Compound	Symmetry	Functional	Result	lab value
Cs2HfI6	No. 225	r²SCAN	formation enthalpy -1.46 eV atom⁻¹	-
Na3Fe2O6	No. 5	r²SCAN	formation enthalpy -1.57 eV atom⁻¹	-
Li3CuWO5	P-1	r²SCAN	formation enthalpy -1.99 eV atom⁻¹	-
TlSbO3	No. 163	HSE06	computed smallest valence-to-conduction band separation at the same k-point 3.27 eV	-
orthorhombic SrPbO3	No. 62	HSE06	computed band-gap energy 1.38 eV	band gap 1.76 eV (optical)
TiAuGa	No. 216	r²SCAN	atomic volume 18.4 Å^3/atom	-
K2GeSi	No. 15	HSE06	computed band-gap energy 1.71 eV	-
BaHgSnS4	No. 40	r²SCAN	formation enthalpy -1.04 eV atom⁻¹	-
Ca2TiSiO6	No. 225	r²SCAN	formation enthalpy -3.28 eV atom⁻¹	-
Rb3OBr	Pm-3m	r²SCAN	magnetization M 0.00 Bohr magnetons per atom	-
FeNb2O6	P1	r²SCAN+U	minimum of the donor d character at the valence band edge and the acceptor d character at the conduction band edge 81 %	-
NbNiAs2	No. 62	r²SCAN	formation enthalpy -0.55 eV atom⁻¹	-